Calculated properties

Q: What does r²SCAN+D3(BJ) give for PtTa2Te6 (C2/m) (at 2 GPa)?
A: The average volume per atom is 25.9 A^3/atom.

Task: estimate the vdW-DF2 result for AlB2-type chromium diboride (P6/mmm) (+1% biaxial strain parallel to (0001)).
Answer: electronic DOS in a window of about ±0.2 eV centered on the Fermi energy 0.752 states/eV per atom, average electron speed at the Fermi level 2.845 10⁵ m/s, near-E_F spin polarization 38.66 % and largest atomic spin magnetic moment 1.245 μB
Experimentally, unstrained CrB2 (hexagonal C32 (AlB2-type), P6/mmm) has an ordered moment of 0.5 μB (single crystal, for Cr, neutron scattering).

Q: What does r²SCAN+rVV10 give for Se8Sn4Te2Ti (P3m1)?
A: The electronic DOS in a window of about ±0.4 eV centered on the Fermi energy is 0.273 states/eV per atom.

Task: estimate the SCAN+rVV10 result for AsGaP3Sb3 (Pm).
Answer: computed bandgap energy 0.00 eV

Task: estimate the PBEsol result for Mn3Sn (P63/mmc) (at 2 GPa).
Answer: volume strain ε_V -1.148 %

Q: What does LDA give for Pt4Co4Ge (I4/mmm)?
A: The net spin moment is 0.76 Bohr magnetons per atom.

Task: estimate the PBEsol result for Pt4V (C2/m) (same cell size and shape as VAu4).
Answer: average nearest-neighbour interatomic distance 2.799 Å and Pt-site bond length averaged over the 12 nearest neighbours 2.855 Å

Q: What does MACE-MPA-0+D3(BJ) (machine-learned potential) give for Bi3SbSeTe5 (Pm) (-0.5% biaxial strain parallel to (001))?
A: The E_strained − E_unstrained is 0.276 meV atom⁻¹ and the average in-plane stress (tensile positive) is -0.275 GPa.

Task: estimate the r2SCAN result for AgCuIn (P-6m2) (at 9 GPa).
Answer: electronic DOS in a window of about ±0.4 eV centered on the Fermi energy 0.197 states/eV per atom

Q: What does r²SCAN+SOC give for M-diniobium pentoxide (uniaxially strained by +1% along [110])?
A: The E_strained − E_unstrained is 1.220 meV atom⁻¹ and the axial stress under uniaxial loading (tensile positive) is 2.674 GPa.

Q: What does r2SCAN give for CdMn3Se2Te2 (R3m) (same cell size and shape as CdZn3Se2Te2)?
A: The net spin moment is 1.87 Bohr magnetons per atom.

Task: estimate the HSE06+D3 result for Ga3Se2S (P3m1) (at 8 GPa).
Answer: computed bandgap energy 1.39 eV

Q: What does HISS give for Co2PtSc (P4/mmm) (two-up, two-down spin sequence)?
A: The net spin moment is 0.00 Bohr magnetons per atom.

Q: What does PBEsol give for Ba4CuAgSb2O8 (I4/mmm)?
A: The average volume per atom is 18.2 A^3/atom.

Task: estimate the PBEsol result for Nb3Mn5Co3Zn (P3m1).
Answer: unit-cell parameter a 4.699 Å, unit-cell parameter c 7.677 Å, volumetric mass density 9.000 g/cm^3, average nearest-neighbour interatomic distance 2.439 Å, minimum first-shell distance around Zn 2.706 Å and longest Zn bond length in the first coordination shell 2.863 Å

Q: What does optPBE-vdW give for FeAu2Ag6 (C2/m) (remark: doubtful: it includes the strain energy of another functional's geometry)?
A: The ΔH_f is 0.11 eV per atom.